- C₁₄H₁₄N₂O₆Sn (space group C2/c): r2SCAN+rVV10 mean atomic volume 9.8 Å3/atom
- TlSbO₃ (space group P6₃22): r2SCAN+rVV10 mean atomic volume 17.2 Å3/atom; vs observed: volume 17.40 Å³/atom (diffraction)
- Fr₂KGdAt₆ (space group Fm3̄m): r2SCAN+rVV10 mean atomic volume 53.4 Å3/atom
- CaYIr4 (space group F-43m): r2SCAN mean atomic volume 17.8 Å3/atom
- HfNiCu₄ (space group F4̄3m): r2SCAN mean atomic volume 12.8 Å3/atom
- Ag(NO3)2 (space group P21/c): r2SCAN+rVV10 mean atomic volume 12.1 Å3/atom
- C6H6CuIN2O (space group P21/c): r2SCAN+rVV10 mean atomic volume 11.3 Å3/atom; vs observed: volume 11.90 Å³/atom (173 K, diffraction)
- Nb₃AuSn (space group P2₁/m): r2SCAN mean atomic volume 18.5 Å3/atom
- CsK₂TaO₄ (space group I4̄2m): r2SCAN mean atomic volume 21.6 Å3/atom
- zinc tin trioxide (space group R3̄c): r2SCAN mean atomic volume 11.4 Å3/atom
- K2Ag2NpS4 (space group C2/m): r2SCAN mean atomic volume 24.4 Å3/atom
- ScAgIn (space group P6₃/mmc): r2SCAN mean atomic volume 20.7 Å3/atom
- KSn2(AsO4)3 (space group R-3c): r2SCAN mean atomic volume 15.3 Å3/atom
- HfZr₁₂Bi₃ (space group Pmmm): r2SCAN mean atomic volume 23.1 Å3/atom
- Ba2B5O9(OH) (space group P21/c): r2SCAN mean atomic volume 11.7 Å3/atom; vs observed: volume 11.64 Å³/atom (293 K, diffraction)
- Ca3Cu4Sn4 (space group C2/m): r2SCAN mean atomic volume 22.7 Å3/atom
- ordered SrSn₀.₅Ge₀.₅ (space group P2₁/m): r2SCAN mean atomic volume 31.9 Å3/atom
- Hf₂TiRh₉ (space group P4/mmm): r2SCAN mean atomic volume 14.7 Å3/atom
- RbEuBeF₆ (space group P2₁/m): r2SCAN mean atomic volume 14.2 Å3/atom
- SrPd₃B (space group Pm3̄m): r2SCAN mean atomic volume 16.6 Å3/atom
- MgIn5 (space group P-6m2): r2SCAN mean atomic volume 25.5 Å3/atom
- Sr₂₄Ta₈O₄₃ (space group P1): r2SCAN mean atomic volume 15.9 Å3/atom
- FeNi₁₄Ru (space group Amm2): r2SCAN mean atomic volume 10.9 Å3/atom
- PdAgAu6 (space group Amm2): r2SCAN mean atomic volume 17.2 Å3/atom
- Ag₄SiTe₅ (space group I4): r2SCAN+rVV10 mean atomic volume 24.5 Å3/atom
- InSe₃ (space group P1): r2SCAN+rVV10 mean atomic volume 29.8 Å3/atom
- Cu₅Ag₂ (space group I4/mmm): r2SCAN mean atomic volume 13.1 Å3/atom
- TlTaOBr₂Cl₂ (space group C2): r2SCAN+rVV10 mean atomic volume 25.8 Å3/atom
- Cs₂KHgBr₅ (space group Cmc2₁): r2SCAN+rVV10 mean atomic volume 37.4 Å3/atom
- spinel Y₂MgS₄: r2SCAN mean atomic volume 24.7 Å3/atom
- Cd₃In₂Br₈ (space group C2/m): r2SCAN+rVV10 mean atomic volume 33.0 Å3/atom
- LaMg₂MnH₈ (space group P3̄m1): r2SCAN mean atomic volume 9.2 Å3/atom